TlGaTe2 [I4/mcm]; LAK; heat of formation: -0.47 eV per atom
vacancy-ordered double perovskite Cs2TeBr6 [Fm-3m], on the r2SCAN+rVV10 structure; DD-RSH-CAM with spin-orbit coupling; calculated bandgap: 3.29 eV [expt.: optical gap 2.2 eV (optical)]
TlAsSe2 [P21/c]; rev-vdW-DF2; heat of formation: -0.23 eV per atom
alpha-K2Hg3Sn2S8; DFT-r2SCAN; cell volume per atom: 28.3 A^3/atom [expt.: volume 27.20 Å³/atom (293 K, diffraction)]